{"formula": "ordered CdSe0.25Te0.75", "sg": "P3m1, trigonal", "xc": "HSE06", "cell volume per atom [Å³ per atom]": 33.8}
{"formula": "massicot (PbO)", "case": "+0.8% [001] uniaxial strain", "xc": "rev-vdW-DF2", "cell volume per atom [Å³ per atom]": 19.7, "observed": "unstrained PbO (Pbcm): volume 19.30 Å³/atom (diffraction)"}
{"formula": "HfTaW6S12Se4", "sg": "Imm2", "case": "at 1 GPa", "xc": "rVV10", "cell volume per atom [Å³ per atom]": 19.4}
{"formula": "ordered Hg0.6Zn0.4S0.4Te0.6", "sg": "Imm2, orthorhombic", "xc": "LDA", "cell volume per atom [Å³ per atom]": 27.2}
{"formula": "V3Pd2Pt", "sg": "P4/mmm, tetragonal", "case": "+2.4% [110] uniaxial strain", "xc": "HSE06", "cell volume per atom [Å³ per atom]": 13.8}
{"formula": "Sr2HfTiO6", "sg": "P4/mmm", "case": "at 10 GPa", "xc": "mBEEF", "cell volume per atom [Å³ per atom]": 12.3}
{"formula": "AgBiS", "sg": "P1, triclinic", "case": "pressurized to 8 GPa", "xc": "PBEsol", "cell volume per atom [Å³ per atom]": 20.0}
{"formula": "SrCoCdGa2", "sg": "P4/mmm, tetragonal", "xc": "TM", "cell volume per atom [Å³ per atom]": 20.8}
{"formula": "IrPtGe2Si2", "sg": "R-3m, rhombohedral", "case": "ε_biax = -1.2% in the (0001) plane", "xc": "MACE-MPA-0 (machine-learned potential)", "cell volume per atom [Å³ per atom]": 16.8}
{"formula": "W3RuS4", "sg": "P-1", "xc": "PBEsol", "cell volume per atom [Å³ per atom]": 15.7}
{"formula": "CaAuBi", "sg": "P63mc", "case": "-1.5% biaxial strain in the (0001) plane", "xc": "PET-MAD-S 1.6 (machine-learned potential)", "cell volume per atom [Å³ per atom]": 25.8, "observed": "unstrained CaAuBi (F-43m): volume 26.80 Å³/atom (diffraction)"}
{"formula": "BiNiO3", "sg": "R3c, rhombohedral", "case": "-1% [0001] uniaxial strain", "xc": "PET-OMAD-S (machine-learned potential)", "cell volume per atom [Å³ per atom]": 11.0}
{"formula": "C4H14Cl2CoN2O6", "sg": "P21/c", "xc": "PBEsol", "cell volume per atom [Å³ per atom]": 9.9, "observed": "volume 10.00 Å³/atom (120 K, diffraction)"}
{"formula": "Mg4CoSTe4", "sg": "I-4, tetragonal", "xc": "r2SCAN", "cell volume per atom [Å³ per atom]": 29.9}
{"formula": "PdCo2PtGe2", "sg": "Amm2, orthorhombic", "case": "pressurized to 4.5 GPa", "xc": "r2SCAN", "cell volume per atom [Å³ per atom]": 13.5}
{"formula": "HgPbF6", "sg": "R-3", "xc": "HSE06", "remark": "doubtful: it relaxed to a cell whose proportions differ from the given one's by over 8%", "cell volume per atom [Å³ per atom]": 18.3}
{"formula": "Hf3SnS7Se", "sg": "P3m1, trigonal", "xc": "r2SCAN+D3(BJ)", "cell volume per atom [Å³ per atom]": 22.7}
{"formula": "C28H30O2S2", "sg": "P-1, triclinic", "case": "pressurized to 3 GPa", "xc": "r2SCAN+D3(BJ)", "cell volume per atom [Å³ per atom]": 8.0, "observed": "C28H30O2S2 (P-1) at ambient pressure: volume 9.95 Å³/atom (293 K, diffraction)"}
{"formula": "CSe2", "sg": "Pa-3, cubic", "xc": "rVV10", "cell volume per atom [Å³ per atom]": 28.9}
{"formula": "ZnTiF6", "sg": "P-31c, trigonal", "xc": "r2SCAN", "cell volume per atom [Å³ per atom]": 12.3}
{"formula": "Zr4Cu3", "sg": "I4/mmm, tetragonal", "xc": "EAM (force field)", "cell volume per atom [Å³ per atom]": 17.3}
{"formula": "RuCu7", "sg": "Fm-3m", "xc": "r2SCAN", "cell volume per atom [Å³ per atom]": 11.9}
{"formula": "Mg5BeSSe5", "sg": "R3, rhombohedral", "xc": "PET-MAD-S 1.6 (machine-learned potential)", "cell volume per atom [Å³ per atom]": 24.1}
{"formula": "Ba2TaGeO6", "sg": "P4/mmm, tetragonal", "xc": "HSE06", "cell volume per atom [Å³ per atom]": 13.6}